Crystal, Symmetry, Case, experimental value, Method, Remark, Result
wurtzite indium bismuthide, -, -, InBi (P4/nmm): volume = 29.88 Å³/atom (diffraction), revPBE, -, volume 41 Å³ per atom
triclinic Sb2Ga3AlP6, "P1, No. 1", -, -, PET-OMat-S (machine-learned potential), -, formation energy -0.2 eV per atom
trigonal MoWS2Se2, "P3m1, No. 156", "+2.4% biaxial strain parallel to (0001), zero out-of-plane strain", -, SevenNet-l3i5+D3(BJ) (machine-learned potential), -, "energy relative to the unstrained cell 15.02 meV/atom; mean in-plane stress, positive in tension 5.106 GPa"
tetragonal Ti2ZrN3, "I4/mmm, No. 139", biaxially strained by +2% in the (001) plane, -, PET-MAD-S 1.6 (machine-learned potential), without LO-TO splitting, highest zone-center phonon 581 cm⁻¹
hexagonal WTaS4, "P-6m2, No. 187", -, -, PBE+D3(BJ), without LO-TO splitting, highest zone-center phonon 417 cm⁻¹
trigonal K3ClI2, "P-3m1, No. 164", biaxially strained by +2.4% in the (11-20) plane, -, GGA-PBEsol, without LO-TO splitting, highest zone-center phonon 148 cm⁻¹
In5AlP5As, P3m1, +1.6% uniaxial strain along [1-100], -, HSE03, -, computed band gap 1.1 eV
wurtzite indium nitride, "P6_3mc, No. 186", -1.5% [0001] uniaxial strain, -, GGA-PBEsol, -, lowest optical phonon at the zone centre (negative if imaginary) 84.54 cm⁻¹